1. natisite-type Li2TiGeO5: r2SCAN0 lattice parameter along the a axis 6.568 Å, c-axis lattice parameter 4.387 Å [lab value: a = 6.611, c = 4.437 Å (X-ray powder diffraction)]
2. reedmergnerite (NaSi3BO8): rev-vdW-DF2, Reuss's bound, as under hydrostatic pressure compression modulus 69 GPa [lab value: bulk modulus 68.7 GPa (triclinic feldspar, B ordered in T1o, high-pressure powder X-ray diffraction)]
3. ICl (P21/c): rVV10 formation energy from the elements -0.26 eV/atom [lab value: formation enthalpy -8.4 kcal/mol (298 K)]
4. cadmium thiogallate (CdGa2S4): GGA-PBEsol formation energy from the elements -0.70 eV/atom
5. cubic CaTiO3 (Pm-3m): GGA-PBE atomic volume 11.7 Å³/atom [lab value: CaTiO3 (Pnma): volume 11.18 Å³/atom (diffraction)]
6. 413 MAX phase AlTi4N3: HSEsol compression modulus 233 GPa [lab value: bulk modulus 216 GPa (MAX phase)]
7. PbCu2O2 (C2/c): HSE06, corrected for spin-orbit coupling formation energy from the elements -0.67 eV/atom
8. A15 V3Sn (Pm-3n): GGA-PBE atomic volume 15.3 Å³/atom [lab value: volume 15.35 Å³/atom (diffraction)]
9. ZrTe3O8 (Ia-3): r²SCAN formation energy from the elements -1.75 eV/atom
10. LaCuOS (P4/nmm): DFT-LDA atomic volume 15.8 Å³/atom [lab value: volume 17.00 Å³/atom (diffraction)]
11. zinc-blende AlP (F-43m): HSEsol frequency of the q = 0 transverse optical mode 448 cm^-1 [lab value: zone-centre TO phonon 54.5 meV, or 440 cm⁻¹ (zincblende)]
12. BaFe2Se3 (Pnma): HSE computed minimum vertical gap between the valence and conduction bands 2.00 eV [lab value: band gap 0.25 eV (single crystal, 300 K, optical conductivity onset from reflectivity)]
13. rhombohedral BiFeO3: GGA-PBEsol orientation-averaged shear modulus G 36.5 GPa, isotropic modulus of elasticity E 99.1 GPa, isotropic Poisson's ratio 0.356, elastic stiffness c11 222 GPa, elastic stiffness c12 135 GPa, elastic stiffness c13 59.5 GPa [lab value: C11 215 GPa (by acoustic pump-probe spectroscopy, on a single crystal)]
14. Yb2Ni12P7 (P-6): r²SCAN atomic volume 12.1 Å³/atom [lab value: volume 12.36 Å³/atom (diffraction)]
15. α-Ti: MS2 elastic stiffness c33 212 GPa, elastic stiffness c44 58.2 GPa, elastic stiffness c66 60.9 GPa [lab value: C33 181 GPa (α (hcp), single crystal, 298 K), C44 46.7 GPa (single crystal, 300 K), C66 35 GPa (hcp)]
16. Mn4Nb2O9 (P-3c1): GGA-PBEsol lattice parameter along the a axis 5.210 Å, c-axis lattice parameter 14.248 Å [lab value: a = 5.335, c = 14.32 Å (Nb2Mn4O9 type)]